Hg$_3$Se$_2$Br$_2$ (space group C2/m), on the r2SCAN+rVV10 structure
functional: B3LYP
remark: it relaxed far from the starting structure
calculated E$_g$: 2.60 eV
lab value: band gap 2.22 eV (direct)

orthorhombic barium bromide (space group Pnma), on the r2SCAN+rVV10 structure
functional: LC-ωPBE
calculated E$_g$: 10.42 eV

mixed-valence perovskite CsAuBr3
functional: HSE06 hybrid DFT
calculated E$_g$: 1.48 eV
lab value: band gap 1.6 eV

ZnEu$_2$BaO$_5$ (space group Pnma)
functional: DFT (PBEsol)
calculated E$_g$: 0.00 eV

Nb$_3$CuO$_8$ (space group P2$_1$/c), on the r2SCAN structure
functional: r2SCAN0
calculated E$_g$: 2.60 eV
lab value: band gap 1.27 eV (powder, optical absorption edge)

chalcopyrite silver aluminum selenide
functional: PBE0
calculated E$_g$: 2.95 eV
lab value: band gap 2.55 eV (chalcopyrite)

Sr2PbO4-type cadmium stannate, on the r2SCAN structure
functional: G0W0 from HSE06
calculated E$_g$: 2.65 eV

Cd4As2I3 (space group Pa-3), on the r2SCAN+rVV10 structure
functional: G0W0 from r2SCAN
calculated E$_g$: 2.35 eV

NaInSe2 (space group R-3m), on the r2SCAN structure
functional: G0W0 from r2SCAN, plus r2SCAN's shift by spin-orbit coupling
calculated E$_g$: 2.24 eV

InI (space group Cmcm), on the r2SCAN+rVV10 structure
functional: HSE06 hybrid DFT
calculated E$_g$: 1.40 eV

iridium triantimonide (space group Im-3), on the r2SCAN structure
functional: r2SCANh
calculated E$_g$: 0.75 eV

CsLu7S11 (space group Cmce)
functional: r2SCAN meta-GGA
calculated E$_g$: 2.26 eV

ilmenite sodium bismuthate (space group R-3), on the r2SCAN structure
functional: DD-RSH-CAM with spin-orbit coupling
calculated E$_g$: 3.87 eV
lab value: band gap 2.6 eV

iron pyroborate (space group P-1), on the r2SCAN+U structure
functional: G0W0 from r2SCAN+U
calculated E$_g$: 3.98 eV
lab value: band gap 3.6 eV (absorption edge from diffuse reflectance)

WNa$_3$O$_4$Cl (space group P4/nmm)
functional: HSE06, corrected for spin-orbit coupling
calculated E$_g$: 6.26 eV

defect chalcopyrite CdIn2Te4 (space group I-4)
functional: rVV10
calculated E$_g$: 0.54 eV
lab value: band gap 1.26 eV